{"compound": "TmCuGe", "space_group": "P63mc", "system": "-1.2% uniaxial strain along [11-20]", "method": "DFT (PBEsol)", "volume per atom [Å³ per atom]": 18.3}
{"compound": "ordered MgGa0.5Al1.5O4", "space_group": "R3m", "system": "under biaxial strain of -2.4% in the (10-10) plane", "method": "hybrid DFT (HSE06)", "volume per atom [Å³ per atom]": 9.3}
{"compound": "ordered Mg0.2Cd0.4Hg0.4Se", "space_group": "I-4m2", "method": "DFT (PBEsol)", "remark": "doubtful: it relaxed to a cell whose proportions differ from the given one's by over 8%", "volume per atom [Å³ per atom]": 28.1}
{"compound": "TiB (titanium boride)", "space_group": "Pnma", "system": "uniaxial strain ε = +4.5% along [100]", "method": "DFT (r2SCAN)", "volume per atom [Å³ per atom]": 10.9, "expt.": "unstrained TiB (Pnma): volume 10.67 Å³/atom (diffraction)"}
{"compound": "ordered Mg0.5Cd0.5S", "space_group": "P3m1", "system": "under biaxial strain of -1% in the (10-10) plane", "method": "MS1", "volume per atom [Å³ per atom]": 24.0}
{"compound": "Mg-Y-Lu-Co compound Mg3Y2Lu2Co2", "space_group": "C2/m", "system": "C2/m atomic arrangement with 75% mixed pairs", "method": "DFT (PBEsol)", "volume per atom [Å³ per atom]": 22.3}
{"compound": "wurtzite GeC", "system": "under biaxial strain of -0.75% in the (0001) plane", "method": "DFT (LDA)", "volume per atom [Å³ per atom]": 11.5}
{"compound": "ordered In0.25Ga0.5Al0.25Sb", "space_group": "P-42m", "method": "PET-MAD-S 1.6 (machine-learned potential)", "volume per atom [Å³ per atom]": 30.6}
{"compound": "Ti-Pt-Ni-Al compound Ti4PtNiAl6", "space_group": "Imm2", "system": "under biaxial strain of +1% in the (001) plane", "method": "EAM (force field)", "volume per atom [Å³ per atom]": 16.3}
{"compound": "Ti-Nb-Cu compound Ti2NbCu12", "space_group": "I4/m", "method": "DFT (r2SCAN)", "volume per atom [Å³ per atom]": 12.5}
{"compound": "Al6Te2Se3S", "space_group": "P3m1", "system": "under biaxial strain of +2% in the (0001) plane", "method": "r2SCAN+D3(BJ)", "volume per atom [Å³ per atom]": 27.0}
{"compound": "ZrVSi2O7", "space_group": "C2", "system": "FM ordering", "method": "DFT (PBEsol)", "volume per atom [Å³ per atom]": 11.6}
{"compound": "Sc6Zn5Al", "space_group": "Cmmm", "method": "DFT (r2SCAN)", "volume per atom [Å³ per atom]": 18.7}
{"compound": "LaCoSb (lanthanum cobalt antimonide)", "space_group": "I41md", "method": "hybrid DFT (HSE06)", "remark": "doubtful: it relaxed to a cell whose proportions differ from the given one's by over 8%", "volume per atom [Å³ per atom]": 23.3}
{"compound": "CsBH2F2", "space_group": "Imm2", "method": "DFT (r2SCAN)", "volume per atom [Å³ per atom]": 17.3}
{"compound": "Li2CaPbCl6 (lithium calcium lead chloride)", "space_group": "R3", "system": "uniaxial strain ε = -1.5% along [0001]", "method": "hybrid DFT (HSE06)", "volume per atom [Å³ per atom]": 24.4}